compound	symmetry	case	method	remark	result	measured
BaLaPd4GeSi3	P4/mmm, #123	(001) facet	r2SCAN	-	workfunction 1.46 eV	-
HfSn2	P6_222, #180	(11-21) facet	r2SCAN	on (11−21), with the saddle 0.11 eV below the gas	r2SCAN activation energy for H2 dissociation from the gas phase 0 eV	-
AuGe7V16O48	P1, #1	-	r2SCAN+U	-	ΔE_f -2.15 eV/atom	-
LiBO2	I-42d	-	DD-r2SCANH	-	computed bandgap 11.44 eV	LiBO2 (P21/c): optical gap = 7.56 eV (vacuum-UV transmission cutoff)
CrGa4	Im-3m	-	r2SCAN	-	rigidity modulus 74 GPa; Young modulus 178 GPa	-
Ga6Al7Sb13	R3	-	r2SCAN+rVV10	-	volumetric mass density 4.85 g/cm3; decomposition energy ΔE_d (compound minus competing phases) 3 meV/atom; E_coh per atom 3.33 eV/atom	-
La3WO6Cl3	P6_3/m, #176	(11-20) facet	r2SCAN+rVV10	-	surface formation energy 0.78 J/m2	-
BaSr11Fe8O24	C2/m, #12	(001) facet	r2SCAN+U	-	ionisation energy 4.23 eV	-
WMo2O6	P4_2/mnm, #136	-	r2SCAN+U	-	largest atomic magnetic moment 1.67 μ_B; net magnetization 0.00 T; ferromagnetic stabilization energy relative to the lowest competing magnetic order -66 meV per magnetic atom	-
Ti4Al3Si5	Amm2	(211) surface	r2SCAN	-	surface formation energy 1.72 J/m2	-
BaAu2O4	Cmmm, #65	-	r2SCAN	-	magnetic moment 0.00 μ_B/atom	-
Co15IrPt56	Cm, #8	-	r2SCAN	-	rigidity modulus 90 GPa; Young modulus 241 GPa	-